Simulation summary

CsTl2NbSe4 [I222] by r2SCAN+rVV10 -> atomic volume 34.9 Å3/atom
La3Mg7Pd4 [C2/m] by r²SCAN -> atomic volume 22.7 Å3/atom
CsPtO3 [P63/mmc] by r²SCAN -> atomic volume 18.9 Å3/atom
Rb3HgNp3S8 [C2/m] by r2SCAN+rVV10 -> atomic volume 29.0 Å3/atom
Li5V2N5 [C2/m] by r²SCAN -> atomic volume 9.8 Å3/atom
Lu5Co4Si14 [P21/c] by r²SCAN -> atomic volume 15.4 Å3/atom
Au7ZnAl2 [I4/mmm] by r²SCAN -> atomic volume 17.7 Å3/atom
Cs2ReI4Cl2 [C2/m] by r2SCAN+rVV10 -> atomic volume 38.0 Å3/atom
Mg2Al4Si5O18 [P1] by r²SCAN -> atomic volume 13.4 Å3/atom; vs measured: Mg2Al4Si5O18 (Cccm): volume 13.37 Å³/atom (diffraction)
CaZnSnAs2 [Cmc21] by r²SCAN -> atomic volume 24.7 Å3/atom
Ca3Sm2PuN6 [C2/m] by r²SCAN -> atomic volume 15.2 Å3/atom
LaTiNbO6 [P-31c] by r²SCAN -> atomic volume 13.5 Å3/atom